triclinic Cu$_{2}$TiO$_{3}$(SeO$_{3}$) (P$\bar{1}$) / r²SCAN+rVV10 / density 4.85 g/cc / E$_{hull}$ (compound itself excluded from the hull) 30 meV atom⁻¹ / cohesive energy of the solid 4.86 eV per atom
tetragonal MnFe$_{2}$S$_{4}$ (I$\bar{4}$2m) / DFT (r2SCAN) / maximum local magnetic moment 4.02 μ_B / net magnetization 0.00 T / ferromagnetic stabilization energy relative to the lowest competing magnetic order -450.3 meV per magnetic atom
monoclinic MnGa$_{2}$Si$_{3}$ (P2$_{1}$/c) / DFT (r2SCAN) / mean atomic volume 14.3 Å³/atom
CsClO4 (P4/ncc) / DFT (r2SCAN) / bulk modulus 17 GPa [measured: CsClO4 (Pnma): bulk modulus = 15 GPa]
rhombohedral LiMgHf$_{2}$Ir$_{2}$AlSn (R3m) / DFT (r2SCAN) / calculated E$_{gap}$ 1.57 eV
TiW3Si2 (P6122) / DFT (r2SCAN) / magnetization M 0.00 μ_B/atom
rhombohedral NiGe$_{4}$ (R$\bar{3}$m) / DFT (r2SCAN) / formation enthalpy -0.05 eV per atom
triclinic Ti$_{2}$TaN$_{2}$ (P$\bar{1}$) / DFT (r2SCAN) / density 8.82 g/cc / E$_{hull}$ (compound itself excluded from the hull) 11 meV atom⁻¹ / cohesive energy of the solid 6.94 eV per atom / DOS(E$_{F}$) 0.40 per eV per atom
hexagonal Gd$_{2}$O$_{3}$ (P$\bar{3}$m1) / DFT (r2SCAN) / mean atomic volume 14.2 Å³/atom [measured: Gd2O3 (Ia-3): volume = 15.80 Å³/atom (293 K, diffraction)]
monoclinic YCrNbO$_{7}$ (P2/c) / r²SCAN+rVV10 / formation enthalpy -2.73 eV per atom
hexagonal Pd$_{2}$VGe (P6$_{3}$/mmc) / DFT (r2SCAN) / bulk modulus 146 GPa
monoclinic CuZnNiO$_{3}$ (C2) / r²SCAN+U / magnetization M 0.00 μ_B/atom
orthorhombic VAu$_{4}$Sb$_{3}$ (Cmmm) / r²SCAN+rVV10 / density 11.81 g/cc / cohesive energy of the solid 3.62 eV per atom / DOS(E$_{F}$) 0.444 per eV per atom
hexagonal SrO$_{2}$ (P$\bar{6}$m2), wavelength: 589 / hybrid DFT (HSE06) / HSE06 refractive index at 589 nm 1.68 / birefringence at 589 nm from the HSE06 band structure 0.176
monoclinic Ni$_{2}$Sb$_{2}$Te$_{5}$ (Cm) / r²SCAN+rVV10 / energy of exfoliation 32.4 meV/Å^2
orthorhombic HfTaN$_{3}$ (Pnma) / DFT (r2SCAN) / density 11.70 g/cc / cohesive energy of the solid 7.24 eV per atom
cubic MnNiGe (F$\bar{4}$3m), (210)-oriented surface / DFT (r2SCAN) / electron work function 4.42 eV
rhombohedral ZnTaN$_{2}$ (R$\bar{3}$m) / DFT (r2SCAN) / density 9.03 g/cc / E$_{hull}$ (compound itself excluded from the hull) 247 meV atom⁻¹ / cohesive energy of the solid 5.40 eV per atom / DOS(E$_{F}$) 0.40 per eV per atom
tetragonal LiBaB$_{8}$ (P4/nmm) / DFT (r2SCAN) / formation enthalpy -0.41 eV per atom
Ba2La2NiAs4 (P21/c) / DFT (r2SCAN) / density 5.65 g/cc / E$_{hull}$ (compound itself excluded from the hull) 59 meV atom⁻¹ / cohesive energy of the solid 4.47 eV per atom / DOS(E$_{F}$) 0.35 per eV per atom
hexagonal ZrB$_{3}$ (P6/mmm) / DFT (r2SCAN) / formation enthalpy -0.54 eV per atom
cristobalite SiO$_{2}$ (P4$_{1}$2$_{1}$2) / DFT (r2SCAN) / density 2.34 g/cc / E$_{hull}$ (compound itself excluded from the hull) 7 meV atom⁻¹ / cohesive energy of the solid 6.44 eV per atom [measured: density = 2.26 g/cm³ (cristobalite, X-ray density, phase in fly ash sintered at 1200 C, X-ray diffraction), cohesive energy = 6.377 eV per atom (α-cristobalite, 0 K)]
Zr3Ta2Ga2Si (Cmcm), (011) surface / DFT (r2SCAN) / electron work function 3.94 eV
cubic TiTaCo$_{6}$ (Fm$\bar{3}$m) / DFT (PBEsol) / magnetization M 0.00 μ_B/atom
orthorhombic Ba$_{2}$Cu$_{2}$Se$_{3}$ (Pnma) / DFT (r2SCAN) / density 5.95 g/cc / E$_{hull}$ (compound itself excluded from the hull) 59 meV atom⁻¹ / cohesive energy of the solid 4.15 eV per atom
tetragonal CrRu$_{4}$Ga$_{3}$ (I4/mmm), (100)-oriented surface / DFT (r2SCAN) / electron work function 4.70 eV
orthorhombic Au$_{6}$AlSi (Pmn2$_{1}$) / DFT (r2SCAN) / magnetization M 0.00 μ_B/atom
Nb2PdSn2 (Imma) / DFT (r2SCAN) / formation enthalpy -0.25 eV per atom
monoclinic Be$_{15}$Al$_{4}$O$_{21}$ (Cm), (010)-oriented surface / DFT (r2SCAN) / surface energy 1.59 J/m²
CaY4Co4RuC5 (P42/m) / DFT (r2SCAN) / mean atomic volume 15.7 Å³/atom
tetragonal Cr$_{2}$ReO$_{6}$ (P4$_{2}$/mnm) / r²SCAN+U / modulus of elasticity in shear 121 GPa / Young's modulus 310 GPa
orthorhombic Mg$_{2}$Al$_{2}$O$_{5}$ (Amm2) / DFT (r2SCAN) / magnetization M 0.00 μ_B/atom